Simulation summary

Q: What does r²SCAN+D3(BJ) give for the MgSc<sub>4</sub>C<sub>2</sub>S(11-20) surface in No. 187 (film thickness 8.4 Å)?
A: The specific surface energy is 1.78 J/m2.

Q: What does PBEsol give for a neutral Nb vacancy in RuNbO4 in R-3m (24-atom cell, from the pure elements)?
A: The formation energy is 3.51 eV.

Task: estimate the HSE06 result for the (010) surface of Cu2CdSiS3Se in Cm (15.5 Å film).
Answer: theoretical direct gap E<sub>g</sub>,dir 2.380 eV

Q: What does r2SCAN give for a (10-10) film of Ca2YGa6 (about 13 Å thick ({11-20} on the underlying hexagonal axes), with Cd for the outermost Ca)?
A: The work function φ is 4.64 eV.

Q: What does r2SCAN give for the Heusler ScPd<sub>2</sub>Pb(110) surface (film thickness 9.3 Å)?
A: The specific surface energy is 1.00 J/m2.

Q: What does r2SCAN give for the RbHgF<sub>2</sub>Br(110) surface in No. 11 (film thickness 15.6 Å)?
A: The theoretical bandgap is 2.88 eV.

Q: What does LDA give for a neutral S vacancy (site 2 of 3) in ZrSnS3Te in P3m1 (24-atom cell)?
A: The mean density of states in a window of roughly ±0.4 eV centred on E<sub>F</sub> is 0.195 states/eV per atom.

Task: estimate the r2SCAN result for the CuZnOS(11-20) surface in No. 156 (film thickness 10.0 Å).
Answer: work function φ 5.73 eV

Task: estimate the HSE06 result for the LaYPd<sub>2</sub>In<sub>4</sub>(010) surface in No. 38 (film thickness 9.1 Å).
Answer: work function φ 3.86 eV

Q: What does r2SCAN give for neutral Sb on the As site (Sb<sub>As</sub>) (site 1 of 6) in GaAl<sub>6</sub>As<sub>6</sub>Sb in No. 160 (42-site supercell)?
A: The average outward displacement of the defect's nearest neighbors is 0.135 Å and the largest displacement magnitude among host-lattice atoms is 0.141 Å.

Task: estimate the LDA result for a substitutional Sb impurity at the Si site (Sb<sub>Si</sub>) in SnSiGe<sub>2</sub> in No. 38 (1 out of 8) (remark: doubtful: it includes the strain energy of another functional's geometry).
Answer: substitution energy E<sub>sub</sub> 0.48 eV

Task: estimate the PET-OMAD-S+D3(BJ) (machine-learned potential) result for NbVO<sub>5</sub> in No. 31.
Answer: cell volume per atom 12.8 Å3/atom

Q: What does r²SCAN+rVV10 give for an atomically thin sheet of MnAlTe<sub>4</sub> in No. 10 (2 layers thick) (remark: doubtful)?
A: The mean density of states in a window of roughly ±0.2 eV centred on E<sub>F</sub> is 0.405 states/eV per atom.

Q: What does r2SCAN give for a substitutional Zn impurity at the Cu site (Zn<sub>Cu</sub>) in ZrCuSi in No. 62 (1 out of 8)?
A: The mean density of states in a window of roughly ±0.4 eV centred on E<sub>F</sub> is 0.393 states/eV per atom.

Task: estimate the r2SCAN result for the (001) surface of TaNbC2 in I41/amd (8.9 Å film).
Answer: mean distance to the closest neighbouring atom 2.135 Å, distance between the top and bottom atomic planes of the slab 6.842 Å and separation of the closest pair of atoms 2.022 Å

Q: What does PBEsol give for the Mn<sub>3</sub>Ga(10-10) surface in No. 194 (film thickness 4.4 Å) (remark: not the ground state; doubtful)?
A: The mean distance to the closest neighbouring atom is 2.366 Å, the distance between the top and bottom atomic planes of the slab is 3.230 Å and the separation of the closest pair of atoms is 2.323 Å.

Q: What does TASK give for o-silicon diphosphide in No. 62?
A: The theoretical maximum gap around the Fermi energy is 1.871 eV and the theoretical ε(lowest unoccupied) − ε(highest occupied) is 1.871 eV.
When it is measured, the optical gap is 2.06 eV (5.5 K, A-exciton photoluminescence).

Task: estimate the r2SCAN result for W substituting for La in rhombohedral LaGaO3 in R-3c (1 in 6).
Answer: net magnetic moment of the simulation cell (spin only) 3 μ_B

Q: What does mBEEF give for a substitutional Te impurity at the Se site (Te<sub>Se</sub>) (site 5 of 5) in Sn<sub>4</sub>Ge<sub>4</sub>SSe<sub>7</sub> in No. 6 (1 out of 14) (remark: doubtful: it includes the strain energy of another functional's geometry)?
A: The substitution energy E<sub>sub</sub> is 0.31 eV.

Q: What does r²SCAN+SOC give for a neutral Al vacancy (V<sub>Al</sub>) (next to 4 Al, 2 Ir and 8 Sc) in Sc<sub>4</sub>IrAl<sub>3</sub> in No. 47 (32-site supercell)?
A: The mean density of states in a window of roughly ±0.4 eV centred on E<sub>F</sub> is 0.418 states/eV per atom.

Task: estimate the r²SCAN+rVV10 result for the CoAg<sub>2</sub>Cu(11-20) surface in No. 160 (film thickness 8.1 Å).
Answer: work function φ 4.19 eV

Task: estimate the PBEsol result for a neutral Ti-on-Ca antisite in CaTiIr2Ge in I-4m2 (25-atom cell, from the pure elements).
Answer: formation energy 1.06 eV

Q: What does rVV10 give for a sheet of GdTe3 in Cmcm (1 layer)?
A: The work function φ is 5.08 eV.

Task: estimate the HSE06 result for the Rb<sub>2</sub>PdO<sub>2</sub>(010) surface in No. 36 (film thickness 16.8 Å).
Answer: EA 1.35 eV

Task: estimate the r2SCAN result for Pb<sub>5</sub>S<sub>2</sub>SeTe<sub>2</sub> in No. 44.
Answer: cell volume per atom 30.5 Å3/atom

Q: What does HSE12s give for the Gd<sub>2</sub>CoAl<sub>4</sub>Ge<sub>2</sub>(001) surface in No. 139 (film thickness 9.7 Å) (remark: doubtful: it includes the strain energy of another functional's geometry)?
A: The specific surface energy is 0.95 J/m2.

Task: estimate the r²SCAN+SOC result for the ZrPd<sub>4</sub>Zn<sub>5</sub>(110) surface in No. 123 (film thickness 6.5 Å).
Answer: work function φ 4.47 eV

Task: estimate the EAM (force field) result for FePd5Cu6 in Immm.
Answer: G<sub>H</sub> 37.87 GPa, VRH-averaged elastic modulus E 104.3 GPa, Poisson's ratio (Voigt–Reuss–Hill average) 0.377, longitudinal wave speed c<sub>L</sub> in a polycrystal 4.347 km/s, S-wave velocity of the polycrystalline material 1.931 km/s and Debye characteristic temperature from elastic data 274.4 K

Task: estimate the r²SCAN+rVV10 result for Mg2SnSiN4 in I-42m.
Answer: E<sub>form</sub> -0.92 eV per atom

Q: What does r²SCAN-L give for MnCo2Sn in Fm-3m?
A: The mean density of states in a window of roughly ±0.4 eV centred on E<sub>F</sub> is 0.405 states/eV per atom, the near-E<sub>F</sub> spin polarization is 54.19 % and the maximum site-projected spin moment is 3.253 μ_B.
As measured, it has an ordered moment of 3.6 μB (L2_1, for Mn).

Q: What does r²SCAN+rVV10 give for a neutral Te vacancy (V<sub>Te</sub>) (site 2 of 5) in W<sub>3</sub>MoSe<sub>3</sub>Te<sub>5</sub> in No. 8 (24-atom host supercell, chemical potentials taken from the elemental phases)?
A: The formation energy is 2.80 eV.

Task: estimate the PBEsol result for MgHg<sub>2</sub>Zn<sub>2</sub>Te<sub>5</sub> in No. 44.
Answer: CBM effective mass 0.04 m0